First-principles data

Q: What does MS1 give for Cu2SiSe3 (space group Imm2) (remark: doubtful: it includes the strain energy of another functional's geometry)?
A: The E_form is -0.23 eV per atom.

Task: estimate the PBEsol result for Zn2AcPN4 (space group I-42m) (+2.25% isotropic strain within the (100) plane).
Answer: strain-induced change in total energy 8.386 meV atom⁻¹ and mean in-plane stress σ∥ (positive = tensile) 4.656 GPa

Task: estimate the TPSS result for Sc4As3Se (space group Pm-3m).
Answer: E_form -1.57 eV per atom

Q: What does PET-OMAD-S (machine-learned potential) give for Sr3BeN2O (space group P4/mmm) (remark: without LO-TO splitting)?
A: The highest-frequency Γ mode without LO–TO splitting is 1206 cm⁻¹.

Task: estimate the PBEsol result for ZrAlB4 (space group Pmmm) (1 + 1 superlattice).
Answer: room-temperature resistivity 9.5 micro-ohm cm

Task: estimate the r²SCAN result for half-Heusler LuNiSb (space group F-43m).
Answer: atomic volume 20.1 Å³/atom
As measured, LuNiSb (F-43m) has a volume of 20.04 Å³/atom (diffraction).

Task: estimate the r²SCAN result for Al2GaN3 (space group Imm2) (-2% isotropic strain within the (001) plane) (remark: without LO-TO splitting).
Answer: highest-frequency Γ mode without LO–TO splitting 754 cm⁻¹

Task: estimate the PET-OMat-S (machine-learned potential) result for Au2MgCa (space group P4/mmm).
Answer: lowest optical-branch frequency at the BZ center (negative for an imaginary mode) 55.50 cm⁻¹

Task: estimate the LDA result for LaTi2PdAu (space group I4mm).
Answer: calculated energy band gap 0.00 eV

Q: What does HSE06 give for Sr3SSe2 (space group P-3m1)?
A: The calculated lowest direct band-gap energy E_dir is 3.726 eV and the hole eff. mass (directional harmonic avg.) is 0.499 m₀.

Task: estimate the LDA result for SrTiN2 (space group R-3m).
Answer: B0 186 GPa

Task: estimate the PBEsol result for ordered Cd0.25Zn0.75O (space group R3m).
Answer: E_form -1.32 eV per atom

Task: estimate the PBEsol result for ruthenium aluminide (space group P213).
Answer: atomic volume 13.7 Å³/atom
In experiments on RuAl (Pm-3m), the volume is 13.39 Å³/atom (diffraction).

Q: What does HSE06 give for EuMg2As2 (space group P-3m1) (-1.5% isotropic strain within the (0001) plane) (remark: without LO-TO splitting)?
A: The highest-frequency Γ mode without LO–TO splitting is 284 cm⁻¹.

Q: What does HSE03 give for Pd3VTi2Ge3 (space group Amm2) (remark: not the ground state; doubtful)?
A: The calculated energy band gap is 0.00 eV.

Task: estimate the r²SCAN+D3(BJ) result for MoNbTa2S8 (space group Pmm2).
Answer: E_form -1.22 eV per atom

Task: estimate the HSE06 result for ordered Sn0.6Si0.1Ge0.3 (space group R3m).
Answer: alloy formation enthalpy from the R3m parent compounds Sn3Ge2 and Sn3Si2 -0.656 meV atom⁻¹

Task: estimate the r²SCAN result for Au9VNb2 (space group P-3m1).
Answer: average DOS within approximately ±0.4 eV of the Fermi level 0.800 states/eV per atom, spin polarization near the Fermi level 20.91 %, highest zone-center phonon frequency of the computed cell 174.2 cm⁻¹ and largest local spin magnetic moment μ_spin 2.885 μ_B

Task: estimate the PET-OMat-S (machine-learned potential) result for Ir3Co3Sc2B4 (space group Cmmm).
Answer: atomic volume 11.8 Å³/atom

Task: estimate the MACE-MPA-0 (machine-learned potential) result for GaIn2P3 (space group P3m1).
Answer: lowest optical-branch frequency at the BZ center (negative for an imaginary mode) 37.25 cm⁻¹

Task: estimate the PBEsol result for Ru4Mo3Ti (space group P-6m2).
Answer: density 10.72 g/cm^3, mean nearest-neighbour (NN) spacing 2.686 Å, a-axis lattice constant 2.758 Å, cell parameter along the c axis 17.41 Å and Ti-site bond length averaged over the 12 nearest neighbours 2.727 Å

Task: estimate the PBEsol+DMFT result for Ti2RhPdGa2 (space group P-6m2).
Answer: calculated energy band gap 0.00 eV

Q: What does SG4 give for GaSc2Y3N6 (space group Cmmm)?
A: The calculated energy band gap is 0.26 eV.

Q: What does PBEsol give for ordered Ga0.25Sc0.25In0.5N (space group Cmmm)?
A: The atomic volume is 11.5 Å³/atom.

Task: estimate the HSE06 result for hafnium germanate (space group Pmmm).
Answer: calculated energy band gap 3.05 eV

Task: estimate the r²SCAN result for ordered Sn0.5Ge0.5As (space group I-42d) (remark: doubtful: it relaxed to a cell whose proportions differ from the given one's by over 8%).
Answer: atomic volume 25.6 Å³/atom

Q: What does PBEsol give for V2ScYO8 (space group I-4) (+1.5% isotropic strain within the (001) plane)?
A: The lowest optical-branch frequency at the BZ center (negative for an imaginary mode) is 156.7 cm⁻¹, the average ε∞ is 5.600, the directionally averaged long-wavelength refractive index is 2.366 and the double refraction (ne − no) is -0.133.

Task: estimate the HISS result for ordered Zr0.5Ti0.5VO4 (space group P1).
Answer: largest local spin magnetic moment μ_spin 0.837 μ_B

Task: estimate the PBEsol result for Al5GaP5As (space group Cm) (-1% isotropic strain within the (001) plane).
Answer: strain-induced change in total energy 2.272 meV atom⁻¹ and mean in-plane stress σ∥ (positive = tensile) -1.763 GPa

Q: What does HSE06 give for Al5N2P2Sb (space group R3m) (ε_[11-20] = +1.5%, uniaxial)?
A: The atomic volume is 17.4 Å³/atom.

Task: estimate the r²SCAN result for Au3Cu2Ca (space group P6/mmm) (at the lattice parameters of CaCu2Zn3).
Answer: mean nearest-neighbour (NN) spacing 2.617 Å and Au-site bond length averaged over the 8 nearest neighbours 2.574 Å

Task: estimate the HSE06 result for BiMgAu (space group P3m1).
Answer: E_form -0.17 eV per atom